Calculated properties

Ga8P3As4Sb (Pm) / DD-r2SCANH / computed largest energy gap near the Fermi level: 1.167 eV / computed highest occupied to lowest unoccupied eigenvalue gap: 1.167 eV
YSc3In2N6 (P3m1), P substituting for N (site 1 of 6), 1 in 24 / DD-r2SCANH+SOC / computed largest energy gap near the Fermi level: 1.338 eV / computed highest occupied to lowest unoccupied eigenvalue gap: 1.338 eV
rhombohedral NiIn2SnO6 (R3) / LDA+U / computed largest energy gap near the Fermi level: 0.958 eV / computed highest occupied to lowest unoccupied eigenvalue gap: 0.958 eV
BaAlBO3F2 (P63/m), neutral Al-on-Ba antisite, 48-atom cell / r2SCAN0 (remark: doubtful) / computed largest energy gap near the Fermi level: 3.949 eV [lab value: undoped BaAlBO3F2 (P-62c): optical gap 7.52 eV (UV absorption edge)]
YAlO3 (Pnma) / GGA-PBEsol / computed largest energy gap near the Fermi level: 5.655 eV / computed highest occupied to lowest unoccupied eigenvalue gap: 5.655 eV
orthorhombic Sc2InAl3N6 (Pmm2), substitutional oxygen on the nitrogen site (next to 4 Al and 2 In), 1 in 24 / r²SCAN / computed largest energy gap near the Fermi level: 1.749 eV / computed highest occupied to lowest unoccupied eigenvalue gap: 0.000 eV
TiS3, neutral Ti-on-S antisite (3-fold site) in a sheet, 32-atom cell / HSE / computed largest energy gap near the Fermi level: 0.594 eV / computed highest occupied to lowest unoccupied eigenvalue gap: 0.594 eV
triclinic NaH4O2I (P-1), substitutional selenium on the iodine site, 1 in 6 / HSE / computed largest energy gap near the Fermi level: 2.388 eV / computed highest occupied to lowest unoccupied eigenvalue gap: 1.737 eV / total spin magnetic moment of the cell: 1 μ_B / maximum local spin moment: 0.543 μ_B
double perovskite MgLa2ZrO6 / r2SCANh / computed largest energy gap near the Fermi level: 5.750 eV / computed highest occupied to lowest unoccupied eigenvalue gap: 5.750 eV
K3Ta2FeO9 (P-3m1), neutral K vacancy (site 1 of 2), 30-atom cell / HSE / computed largest energy gap near the Fermi level: 0.954 eV / computed highest occupied to lowest unoccupied eigenvalue gap: 0.000 eV / total spin magnetic moment of the cell: 7 μ_B / maximum local spin moment: 2.697 μ_B
trigonal ZrSn4S2Se8 (P3m1) / r2SCAN+D3(BJ) / computed largest energy gap near the Fermi level: 0.871 eV / computed highest occupied to lowest unoccupied eigenvalue gap: 0.871 eV
SrZnO2 (R-3m), P substituting for O, 1 in 14 / HSE / computed largest energy gap near the Fermi level: 1.391 eV / computed highest occupied to lowest unoccupied eigenvalue gap: 1.018 eV / total spin magnetic moment of the cell: 1 μ_B / maximum local spin moment: 0.345 μ_B [lab value: SrZnO2 (Pnma): band gap 3.95 eV (nanostructure, optical absorption edge)]